{"formula": "RuPdZn2", "sg": "Fm-3m, #225", "xc": "r2SCAN", "density [g/cm³]": 10.34, "mean distance to the nearest neighbour [Å]": 2.603, "lattice constant a [Å]": 6.011, "mean distance from the Zn site to its 8 nearest neighbours [Å]": 2.603}
{"formula": "ZnGa2GeN4", "sg": "I-42m, #121", "xc": "RPA@r2SCAN", "formation energy [eV per atom]": -0.47}
{"formula": "Ru2C", "sg": "Pnnm", "case": "on the lattice of Co2C", "xc": "PBEsol+DMFT", "computed band gap [eV]": 0.00}
{"formula": "HfPdAgSi2", "sg": "I-4m2, #119", "xc": "PBEsol", "formation energy [eV per atom]": -0.47}
{"formula": "Zr3ZnIn2", "sg": "P4/mmm, #123", "xc": "r2SCAN", "volume [Å³ per atom]": 20.7}
{"formula": "Ru3Si", "sg": "Fm-3m", "xc": "r2SCAN", "magnetic moment [μB per atom]": 0.78}
{"formula": "SrPtBi2", "sg": "Cmmm, #65", "xc": "HISS", "elastic Debye temperature [K]": 154.0, "experiment": "SrPtBi2 (orthorhombic LuNiSn2-type, Pnma): Debye temperature = 173 K (ceramic, calorimetric, low-temperature heat capacity)"}
{"formula": "ScRhAu2", "sg": "P4/mmm, #123", "case": "uniaxial strain ∥ [110]: +3%", "xc": "PBEsol", "density of states within about 0.2 eV of the Fermi level [states/eV per atom]": 0.129, "energy relative to the unstrained cell [meV/atom]": 5.360, "uniaxial stress, positive in tension [GPa]": 3.633}
{"formula": "cadmoselite (cadmium selenide)", "case": "(10-10) plane strained biaxially by -1%", "xc": "r2SCAN", "volume [Å³ per atom]": 28.6, "experiment": "unstrained CdSe (P63mc): volume = 28.05 Å³/atom (diffraction)"}
{"formula": "Tl2ZrF6", "sg": "P-3m1", "case": "at 5 GPa", "xc": "PBEsol", "static dielectric constant": 18.0}
{"formula": "TiMnRhSn", "sg": "F-43m, #216", "xc": "TM", "volume [Å³ per atom]": 14.6}
{"formula": "Rh3Si", "sg": "P4/mmm, #123", "xc": "LDA (VWN)", "magnetic moment [μB per atom]": 0.00}
{"formula": "W2Mo4RuCu", "sg": "Pmmm, #47", "xc": "PBEsol", "density of states within about 0.2 eV of the Fermi level [states/eV per atom]": 1.086}
{"formula": "potassium polonide", "sg": "I4/mmm, #139", "xc": "PET-MAD-S 1.6 (machine-learned potential)", "volume [Å³ per atom]": 48.0}
{"formula": "AgAl4Si", "sg": "R-3m, #166", "xc": "r2SCAN", "resistivity times mean free path, ρλ (along c) [10⁻¹⁶ Ω m²]": 35.09}
{"formula": "Ga3AlP2Sb2", "sg": "Cmm2", "case": "+3% uniaxial strain along [001]", "xc": "r2SCAN+rVV10", "volume [Å³ per atom]": 24.5}